First-principles data

* hexagonal Sc3In: r2SCAN V/N 23.1 Å3/atom [lab value: volume = 23.13 Å³/atom (diffraction)]
* Ni5B3 (C2): r2SCAN V/N 8.4 Å3/atom
* NiWSiO6 (P312, trigonal): r²SCAN+U V/N 9.3 Å3/atom
* Mg5(BO3)3F (Pnma): r2SCAN V/N 9.4 Å3/atom
* La5Ti4OsO18 (R3, rhombohedral): r²SCAN+U V/N 12.6 Å3/atom
* Al2RhO5 (C2/c, monoclinic): r2SCAN V/N 9.2 Å3/atom
* BaRuI6 (P-1, triclinic): r²SCAN+rVV10 V/N 39.3 Å3/atom
* GaSn2O3(BO3) (P-1, triclinic): r²SCAN+rVV10 V/N 11.6 Å3/atom